Calculated properties

Al5C3N (space group P63mc), at 600 K; r2SCAN meta-GGA; lattice thermal conductivity: 11 W/(m K); isotopically pure lattice thermal conductivity: 12 W/(m K); lattice thermal conductivity in 100 nm grains: 9.0 W/(m K); lattice thermal diffusivity: 3.6 mm²/s; isochoric heat capacity: 3.23 MJ/(m³ K); heat capacity weighted anharmonic linewidth percent of frequency: 2.1
SrCaF$_{4}$ (space group P4/mmm, No. 123), evaluated at temperature T = 300 K; r2SCAN meta-GGA; lattice thermal conductivity (a): 6.5 W/(m K); lattice thermal conductivity (b): 6.5 W/(m K); lattice thermal conductivity (c): 4.8 W/(m K); vs experiment: SrCaF4 (alloy, Fm-3m): thermal conductivity = 3.38 W/(m K) (295 K)
Sr$_{2}$Bi$_{2}$O$_{2}$S$_{3}$ (space group C2/m, No. 12), evaluated at temperature T = 300 K; r2SCAN meta-GGA; lattice thermal conductivity (a): 1.2 W/(m K); lattice thermal conductivity (b): 2.8 W/(m K); lattice thermal conductivity (c): 0.96 W/(m K)
SrIn$_{2}$P$_{2}$ (space group P6$_{3}$/mmc, No. 194), evaluated at temperature T = 600 K; r²SCAN+rVV10; lattice thermal conductivity: 3.6 W/(m K); isotopically pure lattice thermal conductivity: 3.6 W/(m K); lattice thermal conductivity in 100 nm grains: 2.4 W/(m K); lattice thermal diffusivity: 2.3 mm²/s; isochoric heat capacity: 1.56 MJ/(m³ K); heat capacity weighted anharmonic linewidth percent of frequency: 2.8